Q: What does revTPSS give for BaFe2O8P2 (space group P-1, triclinic)?
A: The calculated band gap is 0.25 eV.
In the lab, BaFe2O8P2 (R-3) shows an optical gap of 1.5 eV (optical spectroscopy).

Task: estimate the DFT-PBE result for C3GeSn4 (space group P-4m2, tetragonal) (remark: doubtful: it includes the strain energy of another functional's geometry).
Answer: formation energy from the elements 0.74 eV atom⁻¹

Q: What does AM05 give for CHfNTi (space group R3m, rhombohedral) (+3% [0001] uniaxial strain)?
A: The near-Fermi-level density of states (DOS, window half-width ≈ 0.2 eV) is 0.305 states/eV per atom and the avg. Fermi velocity v_F is 6.626 10⁵ m/s.

Q: What does DFT-r2SCAN give for InAlN2 (space group P3m1)?
A: The hole effective mass (harmonic mean over directions) is 0.492 mₑ.